Computed values

According to SevenNet-0 (machine-learned potential), Ca2TiNbO6 [P4/mmm] (remark: without LO-TO splitting) has a maximum zone-center phonon frequency (no LO-TO splitting) of 632 1/cm.
At the r2SCAN+rVV10 level, hexagonal TaB2 shows a B0 of 319 GPa. Experimentally, TaB2 (P6/mmm) has a bulk modulus of 336.3 GPa (AlB2-type hexagonal, powder, equation of state from high-pressure X-ray diffraction).